[r²SCAN] corundum-type V2O3 in R-3c, no. 167: atomic volume = 10.1 Å^3/atom [observed: volume 9.91 Å³/atom (diffraction)]
[PET-OMAD-S (machine-learned potential)] Ru2Ta16C9 in C2/m, no. 12, near configuration: E(pair) − E(isolated defects) = 0.031 eV
[HSE06+D3(BJ)] TiZrHf2Te8 in C2/m, no. 12, two-dimensional structure, 2 ML: calculated electronic band gap = 0.00 eV
[GGA-PBEsol] Co2Zr2HfSc2 in P1, no. 1: atomic volume = 18.7 Å^3/atom
[DFT-LDA] MgIn2As2 in P63/mmc, (0001) surface, 8.6 Å film: work function φ = 4.03 eV
[r²SCAN] In7N6As in P1, no. 1, oxygen at the nitrogen position (O_N) (site 3 of 6), 1/12 substitution: substitutional energy = -2.31 eV
[PET-OMat-S (machine-learned potential)] W3TaS2Se6 in Pm, no. 6, arsenic at the selenium position (As_Se) (site 5 of 6), 1/12 substitution (remark: doubtful: it includes the strain energy of another functional's geometry): substitutional energy = 1.10 eV
[GGA-PBEsol] Ruddlesden-Popper Mn2Sr3O7, neutral strontium vacancy (V_Sr) (12-fold site), supercell size: 48 atoms (remark: not the ground state): mean density of states in a window of roughly ±0.4 eV centred on EF = 0.479 states/eV per atom, spin polarisation near the Fermi level = 83.53 %, net spin magnetisation per cell = 22 μB, maximum local spin moment = 2.256 μB
[PBEsol+SOC] Ta2Co3Au2 in R-3m, (0001) surface, 13.3 Å film: work function φ = 5.05 eV
[BEEF-vdW] Zn2BaSi2 in I4/mmm, no. 139, (100) surface plane, slab thickness = 6.7 Å: mean density of states in a window of roughly ±0.2 eV centred on EF = 0.440 states/eV per atom
[EAM (force field)] MoTa3 in Fm-3m, no. 225, (110) surface plane, slab thickness = 4.6 Å: E_surf = 2.07 J m⁻²
[r2SCAN+rVV10] Pd3CuSe6 in R3, Ni substituting for Pd (site 1 of 3), 1 in 12: mean density of states in a window of roughly ±0.4 eV centred on EF = 0.421 states/eV per atom